We ran HSEsol on TiZrY2Ba2N6 [C2, No. 5] and found that its magnetic moment is 0.00 μB/atom.

When Mn4Sr7O15 [I4/mmm, No. 139] is calculated with r2SCAN+U, the computed bandgap energy is 1.06 eV.

When 3R graphite (carbon) is calculated with r2SCAN+rVV10, the density is 2.28 g/cm3, the decomposition energy ΔEd (compound minus competing phases) is 0 meV/atom, the cohesive energy (E_coh) is 7.71 eV atom⁻¹ and the DOS at EF is 0.00 per eV per atom. Measurements on C (graphite, P63/mmc) find a density of 2.267 g/cm³ (288 K, X-ray density). Measurements on C (phase not stated) find a cohesive energy of 7.37 eV per atom (0 K).

When sulvanite-type Cu3VTe4 [P-43m] (temperature: 300, bands: hse06, carriers: electrons, doping: 19) is calculated with perturbation theory (r2SCAN), the ε∞ used in AMSET is 10.7.

When InMg6NaS8 [Fm-3m, No. 225] is calculated with DFT-HSE06, the computed bandgap energy is 3.18 eV.

When ZrNbCN [P63mc] is calculated with DFT-r2SCAN, the volume per atom is 11.7 A^3/atom.

We ran DFT-HSE06 on IrY6O12 [R-3, No. 148] and found that its computed bandgap energy is 2.20 eV.

When K3Pb5ThF17 [Pm] is calculated with DFT-r2SCAN, the shear modulus of elasticity is 19 GPa and the elastic modulus is 51 GPa.

We ran DFT-r2SCAN on CuCo3Fe8 [P4/mmm, No. 123] and found that its K0 is 188 GPa.

When BaCsP [Pbcn, No. 60] is calculated with r2SCAN+rVV10, the formation energy is -0.91 eV atom⁻¹.

When SnIn2BeAs2P2 [Fmm2, No. 42] is calculated with DFT-r2SCAN, the density is 4.93 g/cm3, the decomposition energy ΔEd (compound minus competing phases) is 45 meV/atom and the cohesive energy (E_coh) is 3.34 eV atom⁻¹.

When niobium dioxide [C2/m, No. 12] is calculated with DFT-r2SCAN, the volume per atom is 13.5 A^3/atom. Experiment gives NbO2 (I41/a) a volume of 11.72 Å³/atom (diffraction).

When Ge2W3O13 [P1, No. 1] is calculated with DFT-r2SCAN, the computed Eg (direct) is 2.63 eV.

When the (10-10) surface of Ta2CP [P63/mmc] is calculated with DFT-r2SCAN, the surface energy is 1.98 J m-2.

When SnZnSe3 [C2221, No. 20] (wavelength: 470, thickness: 400, diameter: 20, bias: 0.8, gap: HSE06, bands: semilocal) is calculated with a photodiode's simulation (drift-diffusion, with HSE06's gap and AMSET on r2SCAN's bands), the photodiode cut-off frequency is 35.62 GHz, the quantum efficiency η at λ = 470 nm is 100 %, the efficiency-bandwidth product is 35.59 GHz and the J_sat is 5740.1 A/cm².

We ran r2SCAN+rVV10 on Cd3HgSe4 [P-43m, No. 215] (temperature: 300) and found that its lattice thermal conductivity along the most conductive direction at 300 K (BTE, r2SCAN) is 1.15 W/mK, its direction-averaged phonon thermal conductivity of the isotopically pure crystal at 300 K from the Boltzmann transport equation with r2SCAN is 1.16 W/mK, its r2SCAN+rVV10 four-phonon scattering fraction for heat-carrying modes at 300 K is 46 %, its r2SCAN BTE mean free path Λ50 at 50% thermal conductivity accumulation at 300 K is 7.7 nm, its lattice thermal conductivity κa at 300 K from r2SCAN BTE calculations is 1.15 W/mK and its κ_lat,b (300 K, BTE, r2SCAN) is 1.15 W/mK.

We ran optB86b-vdW on N3H12Pb3BiTe4F4 [R3m, No. 160] and found that its volume per atom is 17.2 A^3/atom.

When Th4Nd3N7 [R3, No. 146] is calculated with DFT-r2SCAN, the density is 10.06 g/cm3, the decomposition energy ΔEd (compound minus competing phases) is 1 meV/atom and the DOS at EF is 0.33 per eV per atom.

When titanium dioxide [C2/m, No. 12] (temperature: 300) is calculated with DFT-r2SCAN, the κL,c(300 K) from DFT (r2SCAN) + phonon BTE is 7.19 W/mK. When TiO2 (rutile, P42/mnm) is measured, the thermal conductivity is 9.69 W/(m K) (single crystal, along c, 311 K, high vacuum apparatus).

When TaGeAs [P4/nmm, No. 129] is calculated with DFT-r2SCAN, the computed bandgap energy is 0.00 eV.

When iron(II) oxide [Ama2, No. 40] is calculated with r2SCAN+U, the density is 5.04 g/cm3 and the decomposition energy ΔEd (compound minus competing phases) is 45 meV/atom. Experiment gives FeO (Fm-3m) a density of 5.721 g/cm³.

We ran DFT-HSE06 on CaAs2O6 [P-31m, No. 162] (temperature: 300) and found that its largest principal value of the lattice thermal conductivity tensor at 300 K (HSE06, phonon BTE) is 23.19 W/mK, its Tr(κL)/3 of the isotope-pure crystal at 300 K from the phonon Boltzmann equation with HSE06 is 18.15 W/mK, its HSE06-BTE ratio of four-phonon to total scattering for heat-conducting modes at T = 300 K is 3.7 %, its MFP below which phonons contribute 50% of κ_lat at 300 K (HSE06, BTE) is 39.1 nm, its κph(300 K) along a from HSE06 Boltzmann transport calculations is 23.19 W/mK and its HSE06 phonon thermal conductivity in the b direction at 300 K from Boltzmann transport theory is 23.19 W/mK.

We ran r2SCAN+U on GaCrB2O6 [R-3, No. 148] and found that its density is 4.61 g/cm3 and its decomposition energy ΔEd (compound minus competing phases) is 0 meV/atom.

When InSe3 [P1] is calculated with r2SCAN+rVV10, the computed bandgap energy is 0.89 eV.

We ran DFT-r2SCAN on chalcopyrite zinc germanium nitride (temperature: 300) and found that its κL,c(300 K) from DFT (r2SCAN) + phonon BTE is 69.30 W/mK.

When PtLaCa [P4/mmm, No. 123] is calculated with DFT-r2SCAN, the K0 is 51 GPa.

When TiHfMg2Cu4O8 [C2, No. 5] is calculated with DFT-r2SCAN, the K0 is 141 GPa.

We ran an optimally tuned hybrid (PBE-based, with a spin-orbit correction) on scandium molybdate [Pbcn, No. 60] and found that its min. direct gap minus Eg (optimally tuned hybrid DFT) is 0.10 eV.

When NbTi4O5 [C2/m, No. 12] is calculated with DFT-r2SCAN, the computed bandgap energy is 0.00 eV.

When AuGe2 [Pbca, No. 61] is calculated with Meep, on r2SCAN, the wire-grid polarizer extinction ratio at 365 nm is 32.1 dB and the TM transmittance of the wire-grid polarizer at 365 nm is 73 %.

We ran DFT-r2SCAN on Re3V5Th2Lu6B32 [Pm, No. 6] and found that its density is 9.14 g/cm3 and its DOS at EF is 0.11 per eV per atom.

We ran DFT-PBEsol on zinc blende aluminum arsenide and found that its shear modulus of elasticity is 40 GPa and its elastic modulus is 101 GPa. Experiment gives it a shear modulus of 44 GPa and a Young's modulus of 116 GPa.